hcp Co | PBEsol | longitudinal speed of sound: 6.59 km/s | transverse speed of sound: 3.60 km/s | Debye temperature: 546 K; vs experiment: longitudinal speed of sound 5.73 km/s (polycrystal), transverse speed of sound 3.04 km/s, Debye temperature 445 K (calorimetric, low-temperature limit)
yttrium iron garnet (Y₃Fe₅O₁₂) | r2SCAN+D4 | longitudinal speed of sound: 7.17 km/s | transverse speed of sound: 3.81 km/s | Debye temperature: 558 K; vs experiment: longitudinal speed of sound 7.193 km/s (garnet, 293 K, Hill average of single-crystal elastic constants, ultrasonic pulse), transverse speed of sound 3.886 km/s (garnet, cubic, 293 K, Hill average of single-crystal constants, ultrasonic pulse), Debye temperature 562 K (garnet, from elastic constants)
A15 Cr₃Ir | SCAN | longitudinal speed of sound: 5.77 km/s | transverse speed of sound: 3.29 km/s | Debye temperature: 466 K; vs experiment: Debye temperature 449 K (A15)
B₆P in R-3m, no. 166 | r2SCAN+D3 | longitudinal speed of sound: 13.6 km/s | transverse speed of sound: 8.84 km/s | Debye temperature: 1406 K; vs experiment: Debye temperature 1160 K (boron carbide type, from elastic constants, sound velocities)
tetragonal TlInTe₂ | r2SCAN | longitudinal speed of sound: 2.39 km/s | Debye temperature: 138 K; vs experiment: Debye temperature 148 K (TlSe type)
CsCl-type CsBr | RPBE | longitudinal speed of sound: 1.89 km/s | transverse speed of sound: 0.979 km/s | Debye temperature: 80.0 K; vs experiment: longitudinal speed of sound 2.491 km/s (CsCl type, single crystal, 286 K, Hill average of single-crystal constants, ultrasonic pulse), transverse speed of sound 1.408 km/s (CsCl type, single crystal, 298 K, Hill average of single-crystal constants, ultrasonic pulse), Debye temperature 149 K (CsCl structure, 298 K, from elastic constants)
tetragonal γ-LiAlO₂ | vdW-DF3-opt2 | longitudinal speed of sound: 7.98 km/s | transverse speed of sound: 4.44 km/s | Debye temperature: 669 K; vs experiment: LiAlO2 (phase not stated): Debye temperature 676 K (calorimetric, low-temperature heat capacity)
hcp Tm in P63/mmc | RPBE | longitudinal speed of sound: 3.02 km/s | transverse speed of sound: 1.80 km/s | Debye temperature: 188 K; vs experiment: longitudinal speed of sound 3.02 km/s, transverse speed of sound 1.809 km/s (293 K), Debye temperature 200 K (0 K, from elastic constants)
CdSiP₂ chalcopyrite | OFR2 | longitudinal speed of sound: 5.84 km/s | transverse speed of sound: 3.18 km/s | Debye temperature: 379 K; vs experiment: Debye temperature 282 K (chalcopyrite)
Mo₂BC in Cmcm, no. 63 | LDA | longitudinal speed of sound: 8.40 km/s | transverse speed of sound: 4.81 km/s | Debye temperature: 736 K; vs experiment: Debye temperature 529 K (orthorhombic, polycrystal, calorimetric, computed per mole of Mo atoms, not per all atoms)
hcp Tc in P6₃/mmc, no. 194 | revTPSS | longitudinal speed of sound: 6.75 km/s | transverse speed of sound: 3.60 km/s | Debye temperature: 495 K; vs experiment: longitudinal speed of sound 6220 m/s (hcp, polycrystal, 298 K), transverse speed of sound 3270 m/s (hcp, polycrystal, 298 K), Debye temperature 411 K (A3)
fluorite CdF₂ | optB88-vdW | longitudinal speed of sound: 4.79 km/s | transverse speed of sound: 2.18 km/s | Debye temperature: 302 K; vs experiment: longitudinal speed of sound 4.829 km/s (fluorite, 295 K, Hill average of single-crystal constants, ultrasonic pulse), transverse speed of sound 2.274 km/s (fluorite, 295 K, Hill average of single-crystal constants, ultrasonic pulse), Debye temperature 328 K